Calculated properties

HISS predicts that CrO<sub>2</sub>S<sub>3</sub>Sb<sub>2</sub> (No. 139) has a V/N of 15.7 Å3/atom.

PET-OMat-S (machine-learned potential) gives CoCrFePb (No. 216) a V/N of 14.3 Å3/atom.

r2SCAN meta-GGA predicts that KHfTe2 (R3m) has a V/N of 31.2 Å3/atom.

SOGGA predicts that 3R-AgInO<sub>2</sub> ([11-20] axis strained uniaxially by +1%) has a V/N of 14.6 Å3/atom. Experimentally, unstrained AgInO2 (R-3m) has a volume of 14.63 Å³/atom (diffraction).

PET-OMAD-S (machine-learned potential) predicts that Al<sub>2</sub>AsGa<sub>2</sub>N<sub>3</sub> (No. 35) has a V/N of 13.4 Å3/atom.

r2SCAN+rVV10 predicts that AuF<sub>6</sub>Fe (No. 148) has a V/N of 12.8 Å3/atom.

DFT (PBEsol) gives ordered Rb<sub>0.5</sub>Cs<sub>0.5</sub>IO<sub>3</sub> (No. 6) a V/N of 18.8 Å3/atom.

Stillinger-Weber (force field) gives ordered ZnS<sub>0.6</sub>Se<sub>0.4</sub> (No. 5) a V/N of 21.2 Å3/atom.

r2SCAN+D3(BJ)-ATM predicts that L21 InPd<sub>2</sub>Sc has a V/N of 17.2 Å3/atom.

r2SCAN+D3(BJ) predicts that Sb2SSeTe (P21/m) (+1% biaxial strain in the (010) plane) has a V/N of 29.4 Å3/atom.

r2SCAN meta-GGA predicts that Ag<sub>2</sub>AsO<sub>6</sub>V (No. 2) has a V/N of 13.1 Å3/atom.

DFT (PBEsol) predicts that Fe<sub>2</sub>Ga<sub>3</sub>Ti<sub>3</sub> (No. 189) has a V/N of 14.0 Å3/atom.

r2SCAN meta-GGA gives NiRuSn<sub>2</sub>Ta<sub>2</sub> (No. 122) a V/N of 18.6 Å3/atom.

DFT-LDA predicts that CrB-type SiY ([010] axis strained uniaxially by -4.5%) has a V/N of 19.9 Å3/atom.

DFT (PBEsol) gives Zr2GaP (Cmcm) a V/N of 18.4 Å3/atom.

MS0 predicts that C<sub>3</sub>HfTi<sub>2</sub> (No. 156) has a V/N of 14.1 Å3/atom.

DFT-LDA predicts that SiSn (P-6m2) has a V/N of 26.2 Å3/atom.

r2SCAN meta-GGA predicts that Ba2TlTaO6 (Fm-3m) has a V/N of 15.0 Å3/atom.

r2SCAN+D3(BJ) predicts that N<sub>2</sub>OZr<sub>2</sub> (No. 12) has a V/N of 14.6 Å3/atom.

HSE06 hybrid DFT predicts that Mg2Zn3Al (R-3m) (-1.6% biaxial strain in the (0001) plane) has a V/N of 17.0 Å3/atom.

AM05 gives TiS (P-6m2) a V/N of 14.4 Å3/atom. As measured, TiS (R-3m) has a volume of 14.86 Å³/atom (diffraction).

r2SCAN+SOC predicts that HfScZn<sub>4</sub> (No. 123) has a V/N of 16.5 Å3/atom.

HSE06+D3(BJ) predicts that CuSiSO2 (Pmc21) (at 1 GPa) (remark: doubtful) has a V/N of 13.4 Å3/atom.

r2SCAN meta-GGA gives ordered Mg<sub>0.5</sub>Cd<sub>0.25</sub>Zn<sub>0.25</sub>Te (No. 8) ([010] axis strained uniaxially by -1.5%) a V/N of 32.6 Å3/atom.

DFT (PBEsol) predicts that O<sub>2</sub>PrY (No. 166) has a V/N of 19.0 Å3/atom.

DFT (PBEsol) predicts that GeIn<sub>2</sub>S (No. 122) has a V/N of 27.5 Å3/atom.

PET-MAD-S 1.6 (machine-learned potential) predicts that PdRu<sub>5</sub>Si<sub>4</sub>Ta<sub>2</sub> (No. 139) has a V/N of 13.7 Å3/atom.

HSE06 hybrid DFT gives I<sub>6</sub>MnNa<sub>2</sub>Sn (No. 146) a V/N of 37.8 Å3/atom.

DFT-LDA predicts that ZnCd2Se3 (Cc) has a V/N of 25.3 Å3/atom.

PET-OMAD-S (machine-learned potential) gives As<sub>2</sub>C<sub>2</sub>Ti<sub>3</sub>V (No. 156) a V/N of 12.5 Å3/atom.

MACE-MPA-0 (machine-learned potential) gives Ag<sub>3</sub>Cl<sub>4</sub>Cu (No. 121) (under biaxial strain of +3.6% in the (100) plane) a V/N of 26.0 Å3/atom.

r2SCAN+rVV10 predicts that CaZnOS (P63mc) has a V/N of 17.0 Å3/atom.